First-principles data

crystal, space group, case, theory, remark, result, measured
α-Ti, P63/mmc, +2.4% biaxial strain in the (10-10) plane, LDA (VWN), -, "near-Fermi-level density of states (DOS, window half-width ≈ 0.2 eV) 1.290 states/eV per atom; average Fermi velocity 2.485 10⁵ m/s", -
Cu2 Hf1 S4 Zn1, I-42m, -, DFT-PBEsol, -, formation energy from the elements -0.80 eV per atom, -
AlTe (aluminium monotelluride), Fm-3m, -, DFT-PBEsol, without LO-TO splitting, highest phonon wavenumber at q = 0 (without LO–TO splitting) 153 1/cm, -
CuAlO2 (copper aluminum dioxide), Pna21, -, DFT-PBEsol, -, Voigt–Reuss–Hill shear modulus 43.48 GPa; E_VRH 115.5 GPa; VRH Poisson's ratio 0.329; longitudinal wave velocity of the polycrystalline aggregate 6.042 km s⁻¹; polycrystalline transverse sound velocity 3.053 km s⁻¹, -
ordered PbSe0.6Te0.4, Immm, -, DFT-PBEsol, -, formation energy from the elements -0.45 eV per atom, -
ordered SnP0.5As0.5, R3m, -, TM, -, reciprocal of the direction-averaged inverse hole effective mass 0.436 m_e, -
AuPd4, I4/mmm, -, DFT-r2SCAN, -, calculated band gap 0.00 eV, -
O6 Pt3 Sr1, Cmmm, -, DFT-r2SCAN, doubtful: the gap is so narrow that the bands may be crossed or inverted, calculated lowest direct bandgap 0.066 eV, -
L12 Ni3Sn, Pm-3m, -, OFR2, -, V/N 12.4 Å³ per atom, volume 13.03 Å³/atom (diffraction)
ordered Mg0.5Cd0.5O, R-3m, -, PBEsol+D3(BJ), -, "wavenumber of the lowest-lying optical phonon at the Brillouin zone centre (negative if imaginary) 165.1 1/cm; relative permittivity εr (electronic contribution, averaged over directions) 4.637; static refractive index n(0) averaged over directions 2.153; double refraction (ne − no) 0.049", -
B5Bi2As2Sb, R3m, -1% biaxial strain in the (0001) plane, DFT-PBEsol, -, E_strained − E_unstrained 2.831 meV/atom; mean in-plane stress (negative in compression) -2.720 GPa, -
CsMgBeCl5, P1, -, DFT-PBEsol, -, calculated band gap 5.22 eV, -
Ag3 Pt1, Pm-3m, +1% uniaxial strain along [001], DFT-r2SCAN, without LO-TO splitting, highest phonon wavenumber at q = 0 (without LO–TO splitting) 176 1/cm, -
ordered Mg0.2Cd0.8Se, R3m, -2.4% biaxial strain in the (0001) plane, mTASK, -, calculated lowest direct bandgap 2.437 eV, -
Ag1 I5 Na4, Immm, -, rev-vdW-DF2, -, V/N 32.0 Å³ per atom, -
laitakarite (Bi4Se3), R-3m, +2% biaxial strain in the (0001) plane, SevenNet-0+D3(BJ) (machine-learned potential), without LO-TO splitting, highest phonon wavenumber at q = 0 (without LO–TO splitting) 146 1/cm, -
Ca1 Sb2 V1, R3m, -, r2SCAN+SOC, -, "near-Fermi-level density of states (DOS, window half-width ≈ 0.2 eV) 0.733 states/eV per atom; largest local spin magnetic moment μ_spin 2.096 Bohr magnetons; maximum absolute local orbital moment 0.040 Bohr magnetons", -
KRuF6 (potassium hexafluororuthenate(V)), R-3, -, DFT-HSE06, -, formation energy from the elements -2.27 eV per atom, -
ordered Cd0.5Hg0.5Se, Cm, -, Stillinger-Weber (force field), -, largest normal-mode wavenumber at the simulation cell's Brillouin-zone center 245.9 1/cm; formation energy referenced to the P63mc phases of CdSe and HgSe 0.107 meV/atom, -
Li1 Sn1 Y2, P4/mmm, -, GAM, doubtful: it relaxed to a cell whose proportions differ from the given one's by over 8%, in-plane ρ0 × λ (⊥ c) 16.06 10⁻¹⁶ Ω m²; ρλ along the c-axis 17.34 10⁻¹⁶ Ω m², -
Ga1 Si1 Ta1 Zn1, I-4m2, -, DFT-PBEsol, -, V/N 14.7 Å³ per atom, -
delafossite copper indium oxide, -, -, WC, -, wavenumber of the lowest-lying optical phonon at the Brillouin zone centre (negative if imaginary) 116.8 1/cm, -
B2 Co2 In1, Cmmm, -, DFT-HSE06, -, formation energy from the elements 0.15 eV per atom, -
Ag2Se, P212121, -, DFT-r2SCAN, without LO-TO splitting, highest phonon wavenumber at q = 0 (without LO–TO splitting) 175 1/cm, -